Computed values

GdNiBi2 (space group P4/nmm) by MGGAC => D(E) averaged from about 0.2 eV below to about 0.2 eV above EF 0.586 states/eV per atom, degree of spin polarisation around EF -9.96 %, maximum spin magnetic moment on a single atom 6.870 μ_B
15R-zinc monosulfide, under uniaxial strain of -0.75% in the [0001] direction by HSE06 => mean strain normal to the load axis 0.175 %
CsAuO (space group Cmcm) by HSE06 => calculated electronic band gap 2.72 eV
CdHfF6 (space group P4/mmm), P4/mmm ordered phase, 33% dissimilar pairs by r2SCANh => lowest photon energy hν with α ≥ 10 μm⁻¹ 7.206 eV, reflectance (589 nm) 2.725 %, refractive index at 589 nm 1.395, k (589 nm) 0.000, refractive index at 193 nm 1.608, k (193 nm) 0.047
MnCo4Fe4 (space group I4/mmm) by r2SCAN (remark: doubtful: it relaxed to a cell whose proportions differ from the given one's by over 8%) => elastic constant C44 43.57 GPa, maximum spin magnetic moment on a single atom 3.470 μ_B
Ta3VMoC5 (space group Cm) by r2SCAN => D(E) averaged from about 0.2 eV below to about 0.2 eV above EF 0.366 states/eV per atom
Pb4SnS3Se2 (space group I4/mmm), under uniaxial strain of -1% in the [110] direction by PBEsol => volume per atom 26.2 Å³ per atom
Ca2PdH4 (space group I4/mmm) by LDA => Debye temperature derived from elastic moduli 443.0 K
Ag2CoAl3 (space group P4/mmm) by PBEsol+SOC => D(E) averaged from about 0.2 eV below to about 0.2 eV above EF 0.336 states/eV per atom, maximum spin magnetic moment on a single atom 0.641 μ_B, largest magnitude of the atomic orbital moment μL 0.026 μ_B
HfTa2NiSi4 (space group Pmm2), at 3 GPa by PBEsol => lattice parameter a 3.724 Å, lattice parameter b 6.657 Å, unit-cell parameter c 4.715 Å, density 10.11 g/cc, ⟨dNN⟩ 2.446 Å, avg. NN distance at the Hf site (10 neighbors) 2.865 Å
AgC2N3 (space group Cmcm) by r2SCAN => volume per atom 14.3 Å³ per atom [expt.: AgC2N3 (Pnma): volume 14.53 Å³/atom (diffraction)]
RbKMoCl4Br2 (space group C2), under uniaxial strain of +1.2% in the [001] direction by r2SCAN => volume per atom 29.7 Å³ per atom